Simulation summary

* SnMo6S8 [R-3], (01-12) surface: r²SCAN work function 5.36 eV
* ZnO, doped with 10^20 cm⁻³ Li and 10^16 cm⁻³ Bi, grown at 1300 °C with anion share 1: r2SCAN Fermi level at 300 K 0.0654 eV, log10 of the solubility per cm³ 21.14, supersaturation -0.419 eV
* Ta7Mo2Tl (001) [P4/nmm]: r2SCAN+rVV10 work function 4.07 eV
* byströmite (MgSb2O6): r2SCAN+rVV10 formation energy -2.02 eV/atom; vs experiment: formation enthalpy -1743 kJ/mol (bystromite (tetragonal), powder, 298.15 K, high-temperature oxide melt solution calorimetry)
* ZnSb2O4 [P42/mbc]: the study of doping limits (r2SCAN, against HSE06's band edges) p-type doping limit above the valence-band top 1.42 eV, n-type doping limit below the conduction-band bottom 0.36 eV
* RaAl2Ge2 [P4/nmm]: r²SCAN net magnetic moment 0.00 μB/atom
* ScTi10As12 [P3m1], compare: mixture: BEEF-vdW against the same mixture energy in BEEF-vdW above the mixture of its competing phases 44 meV per atom
* Y5In3 [P63/mcm]: GGA-PBE calculated band gap 0.00 eV